[PET-OMAD-S (machine-learned potential)] zinc-blende gallium(III) nitride: K_0 = 180 GPa [expt.: GaN (P63mc): bulk modulus 180 GPa]
[DFT (PBEsol)] A15 trivanadium silicide in Pm-3n: average volume per atom = 13 Å^3/atom [expt.: volume 13.15 Å³/atom (diffraction)]
[DFT (PBEsol)] ordered CsI0.25Br0.75 in Im-3m: low-frequency dielectric constant = 9
[DFT (PBEsol)] Pd2CuIn in P3m1: intrinsic resistivity at 300 K = 11 micro-ohm cm